DFT results

formula & symmetry & case & theory & calculated band gap E$_{g}$ [eV] & measured \\
\hline
Mg$_{4}$FeRh$_{5}$ & P4/mmm & (101) surface, 12.0 Å film & r2SCAN & 0.00 & - \\
Sc$_{2}$TaNbO$_{8}$ & Immm & - & PBEsol & 2.24 & - \\
TiPt$_{2}$Cu & I4/mmm & (100) surface, 5.8 Å film & LDA & 0.00 & - \\
CdZnSe$_{2}$ & Pmn2$_{1}$ & (100) surface, 6.2 Å film & rev-vdW-DF2 & 1.77 & bulk CdZnSe2 (alloy, F-43m): band gap = 2.1 eV (experimental value quoted from Adachi's 2009 compilation) \\
HfTeHBr & R3m & - & DD-RSH-CAM & 2.26 & - \\
InGaS$_{2}$Se & Cmc2$_{1}$ & free-standing 2D crystal, 3 layers & rVV10 & 1.13 & - \\
CoNi$_{4}$Cu$_{3}$ & P3m1 & (11$\bar{2}$0) surface, 3.7 Å film & HSE06 & 0.00 & - \\
Si$_{2}$GeSn & Fmm2 & (010) surface, 4.8 Å film, hydrogen-capped & EV93 & 1.27 & - \\